Computed values

PBE+U gives Li2BiNbO6 (lithium bismuth niobium oxide) (space group R3) a CBM effective mass of 0.77 m_0.
PET-MAD-S 1.6 (machine-learned potential) predicts that Li6SnWS8 (lithium tin tungsten sulfide) (space group P-42m) has a ΔH_f of -1.02 eV atom⁻¹.
HSE06@PBE predicts that Li2TaNbO6 (lithium tantalum niobium oxide) (space group R-3) (under uniaxial strain of +2.4% in the [0001] direction) has a computed lowest direct bandgap of 5.016 eV.
r2SCAN predicts that chalcopyrite AgAlSe2 (space group I-42d) (-4.5% biaxial strain in the (100) plane) has a mean atomic volume of 23.7 A^3/atom. Experiment gives unstrained AgAlSe2 (I-42d) a volume of 23.83 Å³/atom (diffraction).
PBE predicts that intermetallic IrRhCu6 (space group P-6m2) has an electronic density of states near the Fermi level (within about 0.2 eV) of 0.909 states/eV per atom.
PBE gives Ti3VO8 (titanium vanadium oxide) (space group C2/m) (+3.6% shear, axes [010] and [100]) a magnetic moment of 0.08 μ_B/atom.
PBEsol predicts that B2 HfPt has an electronic density of states near the Fermi level (within about 0.2 eV) of 0.778 states/eV per atom and a Fermi velocity averaged over the Fermi surface of 6.483 10⁵ m/s.
PBE gives LaLuAl2O6 (lanthanum lutetium aluminum oxide) (space group I-42m) a lowest zone-center optical phonon frequency (negative if imaginary) of -155.1 1/cm.
r2SCAN predicts that cubic AlP has a ΔH_f of -0.75 eV atom⁻¹. As measured, AlP (F-43m) has a formation enthalpy of -166.5 kJ/mol (single crystal, 298 K).
PBEsol predicts that intermetallic Nb2CuAl (space group Pmmm) ((001) biaxial strain, ε = -0.5%) has a mean atomic volume of 15.4 A^3/atom.
SevenNet-l3i5+D3(BJ) (machine-learned potential) predicts that Ga4TeSeS2 (space group P3m1) has a mean atomic volume of 24.8 A^3/atom.
HSE06@PBE gives Al2PSb (space group P-4m2) (+3.6% shear strain between [110] and [001]) a computed bandgap energy of 1.15 eV.
PBEsol predicts that InAlS3 (space group P63/mmc) has a computed bandgap energy of 0.95 eV.
PBEsol gives InGaAsSb (space group R3m) a unit-cell parameter a of 4.306 angstrom, a c lattice constant of 21.34 angstrom, a density ρ of 5.541 g/cc, a mean nearest-neighbour (NN) spacing of 2.608 angstrom, a shortest bond length from Ga to its first coordination sphere of 2.580 angstrom and a longest Ga–neighbour distance in the first coordination sphere of 2.644 angstrom.
LDA predicts that GeSnO2 (space group P4/nmm) has a ΔH_f of -1.30 eV atom⁻¹.
PBE gives Eu3FeO (space group Pm-3m) (-3% biaxial strain in the (110) plane, other dimensions held) (remark: doubtful) an electronic density of states near the Fermi level (within about 0.2 eV) of 2.244 states/eV per atom and a spin polarisation near the Fermi level of 37.65 %.
PBEsol gives MgCoO2 (magnesium cobalt oxide) (space group R-3m) (at a pressure of 6 GPa) a mean atomic volume of 8.9 A^3/atom.
rev-vdW-DF2 gives Pb4S2SeTe (space group Pm) ((100) biaxial strain, ε = +0.75%) a mean atomic volume of 29.9 A^3/atom.
PBEsol gives TiNbSi4 (titanium niobium silicide) (space group Amm2) an electronic density of states near the Fermi level (within about 0.2 eV) of 0.441 states/eV per atom.
PBE gives intermetallic RhIrAl2 (space group P4/mmm) (with the lattice vectors of RhCoAl2) (remark: without LO-TO splitting) a highest optical phonon frequency at Γ of 464 1/cm.
LDA gives cinnabar-phase HgSe (space group P3121) a ΔH_f of -0.14 eV atom⁻¹. Experimentally, HgSe (F-43m) has a formation enthalpy of -10.4 kcal/mol (298 K).
MACE-MPA-0 (machine-learned potential) gives TiNbN2 (titanium niobium nitride) (space group P4/mmm) (under uniaxial strain of -2% in the [100] direction) a strain energy E_s of 3.002 meV/atom and an applied uniaxial stress (σ > 0 for tension) of -4.681 GPa.
PET-OMAD-S (machine-learned potential) predicts that LaSc3N4 (lanthanum scandium nitride) (space group Pm-3m) (Imma chemical order, 50% hetero-pairs) has a ΔH_f of -1.53 eV atom⁻¹.
LDA gives SrPbSnTiO6 (space group I-4) (+1.5% biaxial strain in the (100) plane) a mean atomic volume of 12.4 A^3/atom.